Task: estimate the PBE0 result for defect chalcopyrite Ga2HgSe4.
Answer: formation enthalpy -0.63 eV per atom

As measured, MnGa4 (Im-3m) has a Debye temperature of 389 K (cubic PtHg4 type, calorimetric, relaxation calorimetry).
Q: What does r2SCAN+D3 give for MnGa4 [Im-3m]?
A: The longitudinal sound speed is 5.36 km/s, the shear wave velocity is 3.28 km/s and the T_Debye is 419 K.

Experiment gives Rh2CuSn (Fm-3m) a = 6.146 Å (L21 Heusler, powder, 298 K).
Task: estimate the PBEsol result for Heusler Rh2CuSn [Fm-3m].
Answer: lattice parameter a 6.128 angstrom

Experiment gives CuZn (Pm-3m) a Debye temperature of 299 K.
Task: estimate the RPBE result for β-brass (CuZn) [Pm-3m].
Answer: longitudinal sound speed 4.24 km/s, shear wave velocity 1.96 km/s and T_Debye 240 K

Task: estimate the r2SCANh result for hexagonal HoMnO3 [P6_3cm].
Answer: K_0 179 GPa

As measured, Cl2Fe (R-3m) has a formation enthalpy of -341.8 kJ/mol (lawrencite, 298 K).
Q: What does BEEF-vdW give for lawrencite (Cl2Fe) [R-3m]?
A: The formation enthalpy is -0.88 eV per atom.

Q: What does r2SCAN give for Heusler MnPd2Sn?
A: The formation enthalpy is -0.53 eV per atom.

Task: estimate the revPBE+D3 result for RuO2 [P42/mnm].
Answer: net magnetization 0.00 μ_B/atom

When Li2CO3 (C2/c) is measured, the static permittivity is 4.9 (monoclinic, at 166 kHz).
Q: What does r2SCAN give for zabuyelite (Li2CO3) [C2/c]?
A: The static relative permittivity is 5.2.

In the lab, Te3Tl2 (Cc) shows a volume of 32.91 Å³/atom (diffraction).
Q: What does r2SCAN give for Te3Tl2 [Cc]?
A: The average volume per atom is 36.6 Å^3/atom.

As measured, I4STl6 (P4/mnc) has a volume of 36.69 Å³/atom (293 K, diffraction).
Task: estimate the HSE06 result for I4STl6 [P4/mnc].
Answer: average volume per atom 40.5 Å^3/atom

Q: What does SCAN give for Pb3Bi2S6 [Cmcm]?
A: The computed band gap E_g is 0.88 eV.

In experiments on I6TeTl2 (P21/c), the optical gap is 1.47 eV (optical).
Task: estimate the SCAN result for I6TeTl2 [P2_1/c].
Answer: computed minimum direct band gap 1.88 eV

In the lab, BrNa (Fm-3m) shows a longitudinal speed of sound of 3.284 km/s (298 K), a transverse speed of sound of 1.885 km/s (298 K) and a Debye temperature of 224 K (calorimetric, from low-temperature T^3 dependence).
Task: estimate the MS2 result for B1 BrNa.
Answer: longitudinal sound speed 3.55 km/s, shear wave velocity 2.04 km/s and T_Debye 227 K

When O3Rh2 (phase not stated) is measured, the formation enthalpy is -91.5 kcal/mol (298 K).
Q: What does PBEsol give for corundum-type O3Rh2?
A: The formation enthalpy is -0.74 eV per atom.

When CuO4W (P-1) is measured, the bulk modulus is 139 GPa (triclinic cuproscheelite, high-pressure powder x-ray diffraction).
Q: What does r2SCAN0, Reuss's bound, as under hydrostatic pressure give for triclinic CuO4W?
A: The K_0 is 102 GPa.

In the lab, CaO6V2 (C2/m) shows a static permittivity of 10.2 (ceramic, microwave frequency).
Task: estimate the BLYP result for CaO6V2 [C2/m] (remark: it relaxed far from the starting structure).
Answer: static relative permittivity 12.0

Q: What does r2SCAN+U+rVV10 give for ClOTi [Pmmn]?
A: The c33 is 32.2 GPa, the c44 is 12.6 GPa and the c66 is 52.0 GPa.

As measured, B2CNi2Tm (I4/mmm) has a = 3.494, c = 10.613 Å (diffraction).
Task: estimate the LAK result for B2CNi2Tm [I4/mmm].
Answer: lattice parameter a 3.496 angstrom and cell parameter along the c axis 10.614 angstrom

Measurements on S2Ti (P-3m1) find an optical gap of 0.7 eV (C6, 298 K, Ti1+xS2, x near 0).
Task: estimate the SCAN result for 1T-S2Ti.
Answer: computed band gap E_g 0.21 eV

In experiments on Cs2Se8Sn3Zn (P212121), the band gap is 2.12 eV (orthorhombic).
Task: estimate the B3LYP result for Cs2Se8Sn3Zn [P2_12_12_1] (remark: it relaxed far from the starting structure).
Answer: computed band gap E_g 2.58 eV

When CCoO3 (R-3c) is measured, a = 4.659, c = 14.957 Å (G0_1).
Q: What does HSE06 give for spherocobaltite (CCoO3)?
A: The lattice parameter a is 4.660 angstrom and the cell parameter along the c axis is 14.995 angstrom.

Q: What does r2SCAN0 give for wolframite-type MgMoO4 [P2/c]?
A: The lattice parameter a is 4.662 angstrom, the unit-cell edge length b is 5.656 angstrom, the cell parameter along the c axis is 4.849 angstrom and the β is 90.01 deg.

As measured, CSTi2 (P63/mmc) has a bulk modulus of 191 GPa (powder, 298 K, high-pressure XRD).
Q: What does r2SCAN+rVV10 give for CSTi2 MAX phase?
A: The K_0 is 193 GPa.

When VAl3 (I4/mmm) is measured, the formation enthalpy is -111 kJ/mol, or -0.288 eV per atom (at 298 K, by calorimetry).
Task: estimate the RPBE result for D022 VAl3 [I4/mmm].
Answer: formation enthalpy -0.28 eV per atom

In the lab, Na2ZnSn2S6 (Fdd2) shows a = 12.951, b = 23.58, c = 7.285 Å (293 K, diffraction, on the paper's own axes).
Task: estimate the HSE06 result for Na2ZnSn2S6 [Fdd2].
Answer: lattice parameter a 13.045 angstrom, unit-cell edge length b 23.880 angstrom and cell parameter along the c axis 7.390 angstrom

Task: estimate the HSE06+D3 result for Cl2Cr [Pnnm] (remark: D3 may have made this false; in its own antiferromagnetic order).
Answer: net magnetization 0.00 μ_B/atom

Task: estimate the HSE06 result for B2 PdAl [Pm-3m].
Answer: average volume per atom 14.2 Å^3/atom

When CaMn2O4 (Pbcm) is measured, a = 3.155, b = 9.988, c = 9.677 Å (293 K, diffraction, on the paper's own axes).
Task: estimate the PBEsol result for CaMn2O4 [Pbcm].
Answer: lattice parameter a 3.158 angstrom, unit-cell edge length b 9.810 angstrom and cell parameter along the c axis 9.600 angstrom

As measured, Bi7F11O5 (C2) has a volume of 14.85 Å³/atom (293 K, diffraction).
Task: estimate the LDA result for Bi7F11O5 [C2].
Answer: average volume per atom 14.1 Å^3/atom

When Cl2Sr (Fm-3m) is measured, the volume is 28.30 Å³/atom (diffraction).
Task: estimate the MS2 result for fluorite-type Cl2Sr [Fm-3m].
Answer: average volume per atom 28.3 Å^3/atom

Task: estimate the revPBE+D3 result for spinel CdCr2O4 [Fd-3m] (remark: the highest polar mode's).
Answer: TO(Γ) frequency 578 1/cm